Simulation summary

[GW (G0W0 from PBE)] cubic perovskite GeTiO3 (remark: doubtful: the step to a band edge, which was taken from another method's bands, may not hold here): onset of strong absorption (10 per μm) = 3.870 eV, reflectance at 589 nm = 24.23 %, refractive index at 589 nm = 2.939, refractive index at 193 nm = 2.355, extinction coefficient at 193 nm = 2.433
[PBEsol+D3(BJ)] Ag3AsS4 in Pmn21: calculated smallest direct gap = 0.546 eV
[r2SCAN+rVV10] Mn3V6TiZr2 in Immm, +1% axial strain along [001] at fixed cross-section: calculated band gap = 0.00 eV
[r²SCAN] Ga2SiO5 in Pnma, at p = 9 GPa: hole mass (harmonic mean over directions) = 3.202 m_e
[HSE06+D3] CBrAs in R3m: lattice constant a = 6.983 Å, lattice constant c = 7.197 Å, density = 2.735 g/cm³, mean distance to the nearest neighbour = 1.698 Å, shortest distance from As to its first shell of neighbours = 1.656 Å, longest distance from As to its first shell of neighbours = 1.656 Å
[r²SCAN] In2PtPdZr2Mg2 in P-4m2: calculated band gap = 0.00 eV
[HSE06] Cd5Se4Te in R3m, +0.5% biaxial strain in the (11-20) plane: calculated smallest direct gap = 0.844 eV, energy relative to the unstrained cell = 0.264 meV/atom, mean in-plane stress, positive in tension = 0.399 GPa [experiment: CdSe0.8Te0.2 (alloy, P63mc): band gap 1.56 eV (film, optical absorption)]
[rVV10] COSe in R3m, at p = 2 GPa: calculated band gap = 3.23 eV
[HSE06] Ga2Ni4GdLa in P-6m2, at p = 8 GPa: density of states within about 0.2 eV of the Fermi level = 0.438 states/eV per atom, spin polarisation near the Fermi level = -1.59 %, largest spin moment on one atom = 7.068 μB
[r2SCAN+D3(BJ)] As6S2Te7 in C2/m: volume = 26.6 Å³ per atom
[r²SCAN] USSe in Pnma: volume = 22.3 Å³ per atom
[GGA-PBEsol] Pt5NiAs in P4/mmm: formation energy = -0.10 eV per atom
[r²SCAN] Ba2IrAu in R3m, +2.4% biaxial strain in the (0001) plane: strain normal to the (0001) plane = -1.199 %
[GGA-PBEsol] Cu3FeHf4 in Pmmm, under biaxial strain of +1.6% in the (001) plane: longest distance from Cu to its first shell of neighbours = 3.217 Å, strain normal to the (001) plane = -1.477 %
[HSE06] Ba4SbTe2Cl in I4/mmm: calculated band gap = 1.22 eV
[AM05] CrAu5 in Cmmm, -3.6% uniaxial strain along [010]: net magnetic moment = 0.69 μB per atom